We ran GAM on orthorhombic CaKNb2O6 [No. 65] and found that its cell volume per atom is 13.0 Å³/atom.
When tetragonal CoCuRuTi3 [No. 139] (-0.75% biaxial strain parallel to (001)) is calculated with DFT (PBEsol), the cell volume per atom is 13.5 Å³/atom.
When Rh5Pt [Cmmm] is calculated with HSEsol, the cell volume per atom is 13.4 Å³/atom.
When AgCuS [Cmcm] is calculated with SevenNet-0 (machine-learned potential), the cell volume per atom is 19.3 Å³/atom. In experiments on it, the volume is 18.00 Å³/atom (diffraction).
When tetragonal CMn2 [No. 140] is calculated with DFT (PBEsol), the cell volume per atom is 8.4 Å³/atom.
When LiAl2TaO6 [R-3] is calculated with BEEF-vdW, the cell volume per atom is 10.5 Å³/atom.
We ran PET-OMat-S (machine-learned potential) on orthorhombic Al2Lu4PdPt [No. 25] and found that its cell volume per atom is 22.0 Å³/atom.
When rhombohedral AlCu3Ni3Ru [No. 160] is calculated with DFT (PBEsol), the cell volume per atom is 11.6 Å³/atom.
When tetragonal BrCl5Cs2Ni [No. 107] (+2.4% biaxial strain parallel to (001)) is calculated with DFT (r2SCAN), the cell volume per atom is 30.9 Å³/atom.
When rhombohedral S2Se2Sn5Te [No. 160] (+1.6% biaxial strain parallel to (10-10)) is calculated with GAM, the cell volume per atom is 33.7 Å³/atom.
We ran DFT (r2SCAN) on orthorhombic Cu2SeTe2Ti [No. 36] (-0.5% [010] uniaxial strain) and found that its cell volume per atom is 21.5 Å³/atom.
We ran DFT (PBEsol) on trigonal Ga2In2PSb3 [No. 156] and found that its cell volume per atom is 29.3 Å³/atom.
When Sc3CoSn3Ge2 [P-62m] is calculated with hybrid DFT (HSE06), the cell volume per atom is 19.5 Å³/atom.
We ran DFT (r2SCAN) on rhombohedral O8SbTi3Zn2 [No. 166] (+1% biaxial strain parallel to (10-10)) and found that its cell volume per atom is 11.6 Å³/atom.
We ran HSE12s on EuCu2Al [R-3m] and found that its cell volume per atom is 21.5 Å³/atom.
We ran vdW-DF-cx on RuZn [Pm-3m] and found that its cell volume per atom is 13.3 Å³/atom.
When orthorhombic AlCu2Rh [No. 25] (-3% biaxial strain parallel to (001)) is calculated with SevenNet-0 (machine-learned potential), the cell volume per atom is 13.1 Å³/atom.
We ran DFT (PBEsol) on hexagonal manganese diboride (MnB2) [No. 191] (-1.2% [0001] uniaxial strain) and found that its cell volume per atom is 7.4 Å³/atom. Experimentally, unstrained MnB2 (P6/mmm) has a volume of 7.93 Å³/atom (diffraction).
When hexagonal BiCHf2 [No. 194] is calculated with DFT (r2SCAN), the cell volume per atom is 18.1 Å³/atom.
When tetragonal In8IrLa2 [No. 123] (-1% [110] uniaxial strain) is calculated with DFT (r2SCAN), the cell volume per atom is 25.2 Å³/atom. When unstrained In8IrLa2 (P4/mmm) is measured, the volume is 24.79 Å³/atom (293 K, diffraction).
When Nb2MoSe8 [C2/m] is calculated with DFT (r2SCAN), the cell volume per atom is 29.6 Å³/atom.
When monoclinic As6BIn5 [No. 6] (+2% biaxial strain parallel to (001)) is calculated with DFT (r2SCAN), the cell volume per atom is 26.5 Å³/atom.
When tetragonal Ca4O10Zr3 [No. 139] is calculated with hybrid DFT (HSE06), the cell volume per atom is 14.0 Å³/atom.
We ran hybrid DFT (HSE06) on trigonal AgAu2InPd [No. 156] and found that its cell volume per atom is 19.7 Å³/atom.